Compound  Symmetry  System  Functional  Remark  Result  observed
B1 hafnium carbide(001) slab  -  9.3 Å film  PBE  -  average nearest-neighbor distance 2.280 Å; film thickness measured between the outermost atomic centers 7.003 Å; minimum nearest-neighbour distance 2.237 Å  -
Mo1 S3 Se1 Ta1  No. 156  neutral S(Ta) center, 24-atom cell  rev-vdW-DF2  -  mean outward NN displacement Δr around the defect 0.105 Å; displacement d_max of the most displaced host atom 0.260 Å  -
pyrite-type platinum dibismuthide  -  -  r2SCAN  -  cell volume per atom 25.9 Å3/atom  volume = 25.08 Å³/atom (diffraction)
Ag1 Al2 Cu1  No. 187  In(Ag) center, 25% In  PBE  -  average DOS within approximately ±0.4 eV of the Fermi level 0.360 states/eV per atom  -
TaNb2W3C5  Cm  -  PBEsol  -  average DOS within approximately ±0.4 eV of the Fermi level 0.387 states/eV per atom; mixing enthalpy with respect to Cm Nb₃W₃C₅ and Cm Ta₃W₃C₅ -4.476 meV/atom  -
ordered Cd₀.₅Hg₀.₅Se₀.₂₅Te₀.₇₅(11-20) slab  No. 156  9.1 Å film  PET-OMat-S (machine-learned potential)  -  γ_surf 0.10 J m-2  -
ordered W₀.₅Mo₀.₅S₁.₅Te₀.₅  No. 6  -  LDA  doubtful: it includes the strain energy of another functional's geometry  enthalpy of formation -0.83 eV atom⁻¹  -
ordered Al₀.₅Ga₀.₅As  No. 8  -  HSE06@PBE  -  calculated band gap 1.83 eV  -
As3 Ga1 In2  No. 119  -  PET-MAD-S 1.6 (machine-learned potential)  -  enthalpy of formation -0.38 eV atom⁻¹  -
zirconium dioxide  -  film, in (100) orientation,, about 9 Å thick, with Hf for the outermost Zr  PBEsol  -  average nearest-neighbor distance 2.046 Å; distance between the outermost atomic planes 7.287 Å; nearest-neighbour distance from a substitution site to the rest of the slab 1.995 Å  -
ordered Si₀.₅Ge₀.₁₂₅Sn₀.₃₇₅  No. 8  As(Ge) center, 1 in 4  PBE  -  substitution energy 0.38 eV  -
C1 Hf2 N4 Ti3  No. 166  -  r2SCAN  -  average DOS within approximately ±0.4 eV of the Fermi level 0.353 states/eV per atom  -
face-centered cubic palladium  -  -  optB86b-vdW  doubtful  average DOS within approximately ±0.4 eV of the Fermi level 1.577 states/eV per atom  -
TaRu  R-3m  Ti substituting for Ta, 1 in 16  PBEsol  -  substitution energy -0.60 eV  -
Al2 Ga1 In9 Se9 Te3  No. 157  -  r²SCAN+D3(BJ)-ATM+SOC  doubtful: it includes the strain energy of another functional's geometry  enthalpy of formation -0.60 eV atom⁻¹  -
As1 Na1 Zn1  No. 129  neutral As(Na) center, 24-atom cell, from the pure elements  SevenNet-l3i5 (machine-learned potential)  -  E_f 1.95 eV  -
thallium tetrafluoroaluminate  No. 140  -  HSEsol  -  calculated largest E_g near the Fermi energy 5.332 eV; calculated energy of the lowest unoccupied state relative to the highest occupied state 5.332 eV  -
Ge1 Ni1 Pt1 Si1(100) slab  No. 31  5.3 Å film  PW91  -  average DOS within approximately ±0.2 eV of the Fermi level 0.455 states/eV per atom  -
Al2 Cu1 Ti3  No. 10  -  PBEsol  doubtful: it includes the strain energy of another functional's geometry  enthalpy of formation -0.29 eV atom⁻¹  -
Al5 Au1 Cu4(010) slab  No. 8  4.1 Å film  r2SCAN  -  γ_surf 1.28 J m-2  -
iridium oxide  No. 136  Sb(Ir) center, 1 in 8  PBE  doubtful: it includes the strain energy of another functional's geometry  substitution energy 0.28 eV  -
Ge1 Si5  No. 12  -  r²SCANh  -  calculated band gap 1.15 eV  -
ilmenite-type ZnTiO3  R-3  (0001) surface, 9.2 Å film  PBEsol  -  VBM depth below vacuum 6.48 eV  -
Mo1 S3 Se3 W2  No. 8  -  LDA  -  calculated band gap 0.84 eV  -